First-principles data

At the PET-OMAD-S (machine-learned potential) level, Ge5Si10C [P3m1, no. 156] (+2% equibiaxial strain in (0001)) shows an energy relative to the unstrained cell of 9.103 meV/atom and a mean in-plane stress, positive in tension of 3.563 GPa. According to PET-MAD-S 1.6 (machine-learned potential), body-centered cubic lead (+1% [001] uniaxial strain, lateral dimensions fixed) has an energy relative to the unstrained cell of 0.373 meV/atom and a uniaxial stress, positive in tension of 0.372 GPa. At the DFT-LDA level, CsGaSe2 [C2/c, no. 15] (remark: doubtful: it includes the strain energy of another functional's geometry) shows a formation energy of -1.0 eV/atom. At the GGA-PBEsol level, Pb5ZnS3Te3 [P3m1, no. 156] (at the lattice parameters of Pb5CdS3Te3) shows a median energy of the optical transitions of 2.276 eV. At the DFT-LDA level, CsMg4SbAs2 [P4/mmm, no. 123] shows a volume of 27 Å³/atom. At the HSE level, ScWN3 [Pmc21] shows a theoretical band gap of 2.2 eV. At the vdW-DF-C09 level, Sc2GeCl2 [R-3m, no. 166] shows a density of states within about 0.2 eV of the Fermi level of 0.264 states/eV per atom. At the PET-OMat-S (machine-learned potential) level, ordered BaZn0.5Mg0.5 [Imm2, no. 44] shows a bulk modulus of 17 GPa. According to MACE-MPA-0 (machine-learned potential), In2CoNiSn2 [R3m, no. 160] (remark: without LO-TO splitting) has a highest zone-center phonon frequency of 188 cm-1. According to GGA-PBEsol, Na3TaSe3Te [Cmc21, no. 36] has a mean electron effective mass of 1.07 m_e. At the rev-vdW-DF2 level, ordered AlSe0.75S0.25 [P3m1, no. 156] shows a mean electron effective mass of 0.69 m_e. According to HSE, BaMgBiF [P4/nmm, no. 129] has a lattice constant a of 4.646 Å, a lattice constant c of 9.980 Å, a density of 6.006 g/cm³ and a mean distance to the nearest neighbour of 2.816 Å. As measured, it has a = 4.636, c = 9.86 Å (LaOAgS-type (1111) tetragonal, 293 K, powder XRD). At the r2SCAN-L level, Ge4Se5S [C2/m] shows a density of states within about 0.2 eV of the Fermi level of 0.307 states/eV per atom. According to r2SCAN+rVV10, Ti6Co4Si3Ge3 [Amm2] (on the lattice of Hf6Co4Si3Ge3) has a density of states within about 0.4 eV of the Fermi level of 0.842 states/eV per atom. According to GGA-PBEsol, Pb3BiO6 [R-3, no. 148] has a volume of 16 Å³/atom. At the rev-vdW-DF2 level, V3Se4Te2 [P3m1, no. 156] (spin polarization neglected) shows a volume of 22 Å³/atom. At the mBEEF level, CoAu5Al2Bi2 [P3m1, no. 156] shows a density of states within about 0.2 eV of the Fermi level of 0.414 states/eV per atom. According to HSE, Ga6NP5 [P3m1, no. 156] (+1% equibiaxial strain in (0001)) has a theoretical smallest direct gap of 0.460 eV. At the r²SCAN level, Zr5N4 [R-3m, no. 166] (remark: doubtful: two programs disagree under PBEsol) shows a lattice constant c of 39.88 Å. At the DFT-LDA level, Mg2Cd2S3Se [Cmm2, no. 35] shows a formation energy of -1.0 eV/atom. At the PET-OMat-S (machine-learned potential) level, Os2Rh5Cu [I4/mmm, no. 139] shows a shear modulus (Hill average) of 129.3 GPa, a Young's modulus (Hill average) of 331.6 GPa, an elastic constant C11 of 461.9 GPa, an elastic constant C12 of 111.4 GPa, an elastic constant C13 of 183.7 GPa and an elastic constant C33 of 397.9 GPa. According to optB88-vdW, Al3BiTe2 [I4/mmm] has a density of states within about 0.2 eV of the Fermi level of 0.352 states/eV per atom. According to SevenNet-0 (machine-learned potential), MgGd3O [R-3m, no. 166] has a formation energy of -1.2 eV/atom. According to r²SCAN, ordered InP0.25Sb0.75 [R3m, no. 160] (-1.5% [0001] uniaxial strain) has a lattice constant a of 4.540 Å, a lattice constant c of 43.72 Å, a density of 5.460 g/cm³, a mean distance to the nearest neighbour of 2.723 Å, a shortest distance from P to its first shell of neighbours of 2.550 Å and a longest distance from P to its first shell of neighbours of 2.704 Å.